crystal; symmetry; system; method; remark; result; measured
HfZrV2Te8; P2/m; -; LAK; -; "density of states within about 0.4 eV of the Fermi level 0.408 states/eV per atom; spin polarisation near the Fermi level 44.89 %; largest spin moment on one atom 1.641 μB"; -
Ga4In2N3As3; P3m1; neutral Ga vacancy (site 4 of 4), simulation box of 36 atoms; DFT-PBE; -; density of states within about 0.4 eV of the Fermi level 0.239 states/eV per atom; -
TiTaSi4; Pmma; -; PW91; -; density of states within about 0.4 eV of the Fermi level 0.358 states/eV per atom; -
ordered Ge0.75Sn0.25; P3m1; Al on the Ge site (next to 1 Ge and 3 Sn), 1 out of 27; DFT-PBEsol; -; density of states within about 0.4 eV of the Fermi level 0.134 states/eV per atom; -
indium monobismuthide (InBi); P6_3/mmc; (11-20) slab, 6.5 Å thick; DFT-PBE; -; density of states within about 0.4 eV of the Fermi level 0.607 states/eV per atom; -
ordered Sn0.5Ge0.5; F-43m; In on the Sn site, 1 out of 16; DFT-PBEsol; doubtful; density of states within about 0.4 eV of the Fermi level 0.120 states/eV per atom; -
Nb2PdSe3S3; -; two-dimensional structure; PW91; -; density of states within about 0.4 eV of the Fermi level 0.194 states/eV per atom; -
W2NbS6; -; neutral antisite S on the W sublattice (site 1 of 2) in a sheet, simulation box of 27 atoms; DFT-r2SCAN; -; density of states within about 0.4 eV of the Fermi level 0.358 states/eV per atom; -
nickel (Ni); -; -; DFT-PBE; -; "density of states within about 0.4 eV of the Fermi level 1.537 states/eV per atom; spin polarisation near the Fermi level -69.00 %; largest spin moment on one atom 0.657 μB"; ordered moment = 0.6 μB (for Ni, reduced to saturation at 0 K)
δ′-niobium(III) nitride; P6_3/mmc; neutral N vacancy, simulation box of 36 atoms; DFT-PBEsol; -; density of states within about 0.4 eV of the Fermi level 0.288 states/eV per atom; -
MoNbC2; P-3m1; neutral interstitial C, simulation box of 36 atoms; rev-vdW-DF2; -; density of states within about 0.4 eV of the Fermi level 0.523 states/eV per atom; -
Au4Ti; C2/m; Mo on the Ti site, 1 out of 6; DFT-PBEsol; -; "density of states within about 0.4 eV of the Fermi level 0.598 states/eV per atom; spin polarisation near the Fermi level 19.92 %; net spin moment of the cell 2.453 μB; largest spin moment on one atom 1.527 μB"; -
Co2NiSi6; Immm; -; DFT-PBEsol; -; density of states within about 0.4 eV of the Fermi level 0.244 states/eV per atom; -
Ni5Hf; F-43m; -; DFT-PBE; doubtful; "density of states within about 0.4 eV of the Fermi level 1.113 states/eV per atom; spin polarisation near the Fermi level -14.87 %"; -
MnCuSb; I-4m2; -; DFT (LDA); -; "density of states within about 0.4 eV of the Fermi level 0.337 states/eV per atom; largest spin moment on one atom 4.225 μB"; MnCuSb (F-43m): ordered moment = 3.4 μB (for Mn, 10 K, time-of-flight neutron powder diffraction refinement)
In4Sn3Pb; I-42m; -; DFT (LDA); -; density of states within about 0.4 eV of the Fermi level 0.548 states/eV per atom; -
Mn2LaGe2; I4/mmm; In on the Ge site, 1 out of 10; DFT-PBE; -; "density of states within about 0.4 eV of the Fermi level 0.698 states/eV per atom; spin polarisation near the Fermi level -23.84 %; net spin moment of the cell 21.29 μB; largest spin moment on one atom 2.615 μB"; -
MoAl7; Pm-3; neutral H interstitial defect, simulation box of 32 atoms; DFT-PBE; -; density of states within about 0.4 eV of the Fermi level 0.270 states/eV per atom; -
TaMoSe3Te; P3m1; P substituting for Se (site 1 of 3), 1 in 12; r2SCAN+rVV10; -; density of states within about 0.4 eV of the Fermi level 0.383 states/eV per atom; -
RuIr; R-3m; -; DFT-PBE; -; density of states within about 0.4 eV of the Fermi level 0.976 states/eV per atom; -
PtAu; R-3m; neutral Au-on-Pt antisite, 32-atom cell; DFT-PBEsol; -; density of states within about 0.4 eV of the Fermi level 0.629 states/eV per atom; -
Si7C3Ge4; R3m; P on the Ge site (next to 4 Si), x_P = 25%; DFT-PBEsol; -; density of states within about 0.4 eV of the Fermi level 0.193 states/eV per atom; -
VNbO4; P21/c; -; DFT-PBEsol; -; "density of states within about 0.4 eV of the Fermi level 0.443 states/eV per atom; spin polarisation near the Fermi level 70.21 %; largest spin moment on one atom 1.296 μB"; -
MgGePb2N4; I-4; -; r2SCAN+D3(BJ); -; density of states within about 0.4 eV of the Fermi level 0.160 states/eV per atom; -